{"compound": "CuO", "space_group": "P42/mmc", "system": "biaxially strained by +0.75% in the (110) plane", "method": "PET-OMAD-S (machine-learned potential)", "mean atomic volume [Å3/atom]": 11, "observed": "unstrained CuO (C2/c): volume = 9.85 Å³/atom (diffraction)"}
{"compound": "B3N2Sb", "space_group": "Fmm2", "method": "vdW-DF", "density of electronic states g(E) within roughly 0.2 eV on either side of the Fermi level [states/eV per atom]": 0.166}
{"compound": "FeRu2", "space_group": "P21/m", "method": "PBEsol", "mean bond length between the Ru site and its 12 nearest neighbours [Å]": 2.606}
{"compound": "cinnabar (HgS)", "space_group": "P3221", "system": "at 2 GPa", "method": "rev-vdW-DF2", "remark": "doubtful: two programs disagree under rev-vdW-DF2", "directionally averaged hole effective mass (harmonic mean) [m_0]": 1.249}
{"compound": "SrSiF6", "space_group": "R-3", "method": "r2SCAN", "electron effective mass [m_0]": 0.54}
{"compound": "Sc4Pt2PdNi", "space_group": "R-3m", "method": "PBEsol", "enthalpy of formation [eV per atom]": -1.0}
{"compound": "Ba2InSbP", "space_group": "P21/m", "system": "at 0.5 GPa", "method": "r2SCAN", "density of electronic states g(E) within roughly 0.2 eV on either side of the Fermi level [states/eV per atom]": 0.452}
{"compound": "Mg2Cd3ZnO6", "space_group": "P2/m", "system": "-1.5% uniaxial strain along [010]", "method": "PBE0@PBE", "theoretical VBM–CBM gap [eV]": 2.3}